{"compound": "SnGe3O4", "space_group": "Pm, #6", "method": "HSE03", "theoretical direct gap Eg,dir [eV]": 2.201}
{"compound": "GeSi3", "space_group": "Pmn21", "method": "DFT-LDA", "theoretical direct gap Eg,dir [eV]": 0.373}
{"compound": "defect chalcopyrite zinc indium selenide", "system": "under biaxial strain of +1.5% in the (001) plane", "expt.": "unstrained ZnIn2Se4 (thiogallate, I-4): smallest direct gap 1.82 eV (300 K, optical)", "method": "HSE", "theoretical direct gap Eg,dir [eV]": 1.945}
{"compound": "MgO (magnesium oxide)", "system": "under 9 GPa", "expt.": "MgO (Fm-3m) at ambient pressure: band gap 7.77 eV (reflectance)", "method": "PBE+D3", "theoretical direct gap Eg,dir [eV]": 5.247}
{"compound": "Ga4SbP3", "space_group": "P-43m, #215", "method": "GGA-PBEsol", "theoretical direct gap Eg,dir [eV]": 0.345}
{"compound": "In3P2As", "space_group": "P3m1", "method": "revPBE", "theoretical direct gap Eg,dir [eV]": 0.201}
{"compound": "CdZnS2", "space_group": "P3m1", "method": "HSE06@PBE", "theoretical direct gap Eg,dir [eV]": 2.443}
{"compound": "NaMgAs", "space_group": "P4/nmm, #129", "system": "under biaxial strain of -2.4% in the (001) plane", "method": "PBE0@PBE", "theoretical direct gap Eg,dir [eV]": 2.372}
{"compound": "CdLaYO4", "space_group": "I4mm", "method": "r²SCAN", "theoretical direct gap Eg,dir [eV]": 2.494}
{"compound": "SnSi2CO8", "space_group": "C2, #5", "method": "PBE0", "theoretical direct gap Eg,dir [eV]": 5.754}
{"compound": "SnZnSSe", "system": "nanosheet", "method": "HSE", "theoretical direct gap Eg,dir [eV]": 1.166}
{"compound": "PbSb2O6-type strontium metaantimonate", "space_group": "P-31m, #162", "method": "HSE06@PBE", "theoretical direct gap Eg,dir [eV]": 4.664}